First-principles data

DFT-r2SCAN run on RbKCdO2 (I4mm), (110) surface, 8.5 Å film finished: VBM depth below vacuum = 4.1 eV
HSE12s run on Nb1 Ru2 V1 (P4/mmm, tetragonal), neutral niobium vacancy, periodic cell with 32 atoms finished: DOS near EF (about ±0.4 eV) = 0.581 states/eV per atom
HISS run on Mn1 Mo2 Ti1 (F-43m, cubic), iron-on-manganese substitution, 1-in-8 replacement finished: DOS near EF (about ±0.4 eV) = 0.627 states/eV per atom
r2SCAN+SOC run on V3W (Fm-3m), neutral H interstitial, 32-atom cell, W-rich (remark: doubtful: it includes the strain energy of another functional's geometry) finished: E_form = -0.3 eV
MS-B86bl run on Ag1 Pd1 Sc1 (Cmcm, orthorhombic), (001) facet, d_slab = 10.7 Å finished: theoretical bandgap energy = 0.0 eV
r2SCAN+rVV10+SOC run on Rh1 Sb1 Zn1 (F-43m, cubic), neutral antimony vacancy, periodic cell with 24 atoms finished: DOS near EF (about ±0.4 eV) = 0.509 states/eV per atom
DFT-r2SCAN run on C14 TiCr2 (P63/mmc) finished: DOS near EF (about ±0.4 eV) = 0.672 states/eV per atom
DFT-HSE06 run on Y4RuIr2 (R-3m), (0001) surface, 15.5 Å film finished: DOS near EF (about ±0.2 eV) = 0.461 states/eV per atom
DFT (LDA) run on Ag1 Au5 Zn4 (P4/mmm, tetragonal), (110) facet, d_slab = 8.6 Å finished: DOS near EF (about ±0.2 eV) = 0.267 states/eV per atom
optB86b-vdW run on Al16 Pt7 Ti6 (Fm-3m, cubic), silver-on-platinum substitution (site 1 of 2), 1-in-7 replacement finished: DOS near EF (about ±0.4 eV) = 0.366 states/eV per atom
DFT-PBEsol run on Eu1 Ge3 Ni1 (I4mm, tetragonal), neutral xenon interstitial, periodic cell with 25 atoms finished: DOS near EF (about ±0.4 eV) = 0.941 states/eV per atom, near-EF spin polarization = 61.98 %, cell spin magnetic moment = 33.49 μB, largest local spin magnetic moment μ_spin = 6.704 μB
HSEsol run on HfTiSe2Te2 (P-3m1), neutral Se-on-Te antisite, 54-atom cell finished: DOS near EF (about ±0.4 eV) = 0.310 states/eV per atom
DFT-HSE06 run on Ca1 Fe2 La1 O6 (R32, rhombohedral), neutral iron vacancy, periodic cell with 40 atoms (remark: doubtful) finished: DOS near EF (about ±0.4 eV) = 0.067 states/eV per atom, near-EF spin polarization = 100 %
vdW-DF2 run on Ir2CoPt (R3m), (11-20) surface, 8.1 Å film finished: DOS near EF (about ±0.2 eV) = 1.360 states/eV per atom, near-EF spin polarization = -13.14 %, largest local spin magnetic moment μ_spin = 1.921 μB
DFT-r2SCAN run on ordered Sr0.5Ca0.5Te2 (P4/nbm, tetragonal), (100) facet, d_slab = 6.8 Å finished: theoretical smallest direct gap = 1.562 eV
r2SCAN50 run on double perovskite LiLa2MoO6 (remark: doubtful) finished: theoretical widest band gap in the vicinity of the Fermi level = 5.208 eV
DFT-HSE06 run on Cu1 O1 Sc3 (Cmcm, orthorhombic) (remark: doubtful: it includes the strain energy of another functional's geometry) finished: formation energy per atom = -1.4 eV per atom
vdW-DF2 run on γ-H4NBr (P4/nmm) finished: volume per atom = 12 A^3/atom [measured: volume 11.70 Å³/atom (diffraction)]
DFT-PBEsol run on ordered Sr0.5Ca0.5Mg2AsP (Cmmm, orthorhombic) (remark: doubtful: the gap is so narrow that the bands may be inverted) finished: me* = 0.26 m_0
DFT (LDA) run on ordered Ca2Ir2GaSi0.5Ge0.5 (I4mm, tetragonal) finished: DOS near EF (about ±0.4 eV) = 0.441 states/eV per atom
r2SCAN+SOC run on Ag1 Cu1 In2 Se2 Te2 (C2, monoclinic), neutral tellurium vacancy, relative to the pure elements, supercell of 32 atoms (remark: doubtful: it includes the strain energy of another functional's geometry) finished: E_form = 2.0 eV
r2SCAN+D3(BJ)+SOC run on As1 Pt5 Zn1 (P4/mmm, tetragonal), neutral native platinum interstitial, relative to the pure elements, supercell of 28 atoms (remark: doubtful: it includes the strain energy of another functional's geometry) finished: E_form = 2.0 eV
DFT-PBEsol run on La3 Rh1 Sn2 Zn3 (P-62m, hexagonal) finished: formation energy per atom = -0.6 eV per atom
PET-MAD-S 1.6 (machine-learned potential) run on Ir6 Mo1 V1 (P-6m2, hexagonal), neutral iridium vacancy (site 2 of 2), relative to the pure elements, supercell of 24 atoms finished: E_form = 2.9 eV
DFT (LDA) run on Cl4 Cs2 F2 Se1 (I4/mmm, tetragonal), neutral native chlorine interstitial, relative to the pure elements, supercell of 36 atoms (remark: doubtful: it includes the strain energy of another functional's geometry) finished: E_form = 0.1 eV
r2SCANh run on ordered AlP0.25As0.25Sb0.5 (Amm2, orthorhombic) finished: volume per atom = 25 A^3/atom
DFT-r2SCAN run on B3 Cs1 H3 (Fm-3m, cubic), silicon-on-boron substitution, 1-in-24 replacement (remark: doubtful: the cell's symmetry or starting geometry may have kept it from a lower structure) finished: substitutional energy = 3.8 eV
DFT (LDA) run on Ge1 Te2 Y3 (P-3m1, trigonal), (10-10) facet, d_slab = 11.0 Å finished: vacuum work function = 3.6 eV
DFT-HSE06 run on Sc5 Si3 (P63/mcm, hexagonal), bismuth-on-scandium substitution (8-fold site), 5% Bi substitution finished: DOS near EF (about ±0.4 eV) = 0.441 states/eV per atom
AM05 run on Au1 Cu1 Si1 (F-43m, cubic), cobalt-on-copper substitution, 1-in-8 replacement finished: DOS near EF (about ±0.4 eV) = 0.397 states/eV per atom
DFT-PBEsol run on In1 Pd4 Sb3 (Imm2, orthorhombic), (010) facet, d_slab = 11.2 Å finished: vacuum work function = 4.8 eV
DFT-r2SCAN run on Ba4 Br1 F1 N2 (R-3m, rhombohedral), sulfur-on-nitrogen substitution, 1-in-8 replacement (remark: doubtful) finished: cell spin magnetic moment = 0.287 μB, largest local spin magnetic moment μ_spin = 0.009 μB